Task: estimate the DD-r²SCANH result for C6H10N2O4 [Ibam].
Answer: computed band gap Eg 3.69 eV

Q: What does PET-MAD-S 1.6 (machine-learned potential) give for Na2Se5 [C2/m]?
A: The E_form is -0.56 eV/atom.

Q: What does r2SCAN give for Nb3Ge2 [P4/mbm]?
A: The electronic density of states near the Fermi level (within about 0.2 eV) is 0.557 states/eV per atom.

Task: estimate the PBEsol result for Au4Ni3 [Cm] (on the lattice of Rh4Ni3).
Answer: electronic density of states near the Fermi level (within about 0.2 eV) 1.180 states/eV per atom

Task: estimate the r2SCAN result for MnGa2SbO8 [Cmmm] (at 20 GPa).
Answer: longest O–neighbour distance in the first coordination sphere 1.971 Å and relative volume variation -7.565 %

Q: What does r2SCAN give for CaCd5As4 [P-3m1]?
A: The volume is 23.8 Å³/atom.

Q: What does r2SCAN give for Mn4CoIr7Al4 [P-43m]?
A: The electronic density of states near the Fermi level (within about 0.4 eV) is 0.490 states/eV per atom, the spin polarisation near the Fermi level is 80.16 % and the max. atomic spin moment ms is 3.512 μ_B.

Task: estimate the optB86b-vdW result for TiRu [Imma] (remark: doubtful: it includes the strain energy of another functional's geometry).
Answer: E_form -0.51 eV/atom
Experimentally, TiRu (Pm-3m) has a formation enthalpy of -154 kJ/mol (by calorimetry).

Task: estimate the r2SCAN result for CuAgCdGeSe2Te2 [P1] (+2% uniaxial strain along [010]).
Answer: strain energy per atom 1.096 meV/atom and axial stress under uniaxial loading (tensile positive) 0.670 GPa

Task: estimate the HSE06 result for Mg4La2AuAg [Amm2] (Amm2 order with 44% unlike pairs) (remark: doubtful: it includes the strain energy of another functional's geometry).
Answer: ΔE relative to the Amm2 ordered structure (67% unlike pairs) -1.314 meV/atom

Q: What does PBEsol give for NiAu8 [I4/mmm] (+1% uniaxial strain along [100])?
A: The computed band gap Eg is 0.00 eV.

Q: What does PET-OMAD-S (machine-learned potential) give for In2CaGe [Fm-3m] (remark: without LO-TO splitting)?
A: The highest Γ-point phonon frequency is 167 cm^-1.

Q: What does PBEsol give for ordered MgAl1.5Ga0.5O4 [R-3m]?
A: The E_form is -2.88 eV/atom.

Task: estimate the PBEsol result for Cu5Pt3 [P4/mmm].
Answer: volume 12.8 Å³/atom

Task: estimate the PBEsol result for InGaAl2Sb4 [P222] (+3.38% shear strain between [010] and [100]).
Answer: electronic density of states near the Fermi level (within about 0.2 eV) 0.387 states/eV per atom, strain energy per atom 2.500 meV/atom and shear stress component 0.904 GPa

Task: estimate the HSE06 result for RbKCuP [P21/m] (remark: doubtful).
Answer: directional harmonic mean hole mass ⟨1/mh*⟩⁻¹ 2.499 m₀